As measured, FeSO4 (orthorhombic, Cmcm) has an ordered moment of 4.1 μB (for Fe, 4.2 K).
Q: What does PBE+U give for ferrous sulphate (FeSO4) (Pnma)?
A: The local spin moment on Fe is 3.41 Bohr magnetons.

Experiment gives FeB (Pnma) an ordered moment of 1.1 μB (for Fe, 4 K, magnetisation).
Q: What does rev-vdW-DF2 give for B27 iron monoboride?
A: The local spin moment on Fe is 1.18 Bohr magnetons.

In experiments on FeGe (P213), the ordered moment is 1 μB (for Fe).
Q: What does r2SCAN0 give for B20 iron monogermanide (P213)?
A: The local spin moment on Fe is 3.10 Bohr magnetons.

When Mo3Fe2O8 (P63mc) is measured, the ordered moment is 4.61 μB (hexagonal polar, for Fe, 1.7 K, neutron powder diffraction).
Q: What does LAK give for kamiokite (Mo3Fe2O8)?
A: The local spin moment on Fe is 3.71 Bohr magnetons and the local spin moment on Mo is 0.49 Bohr magnetons.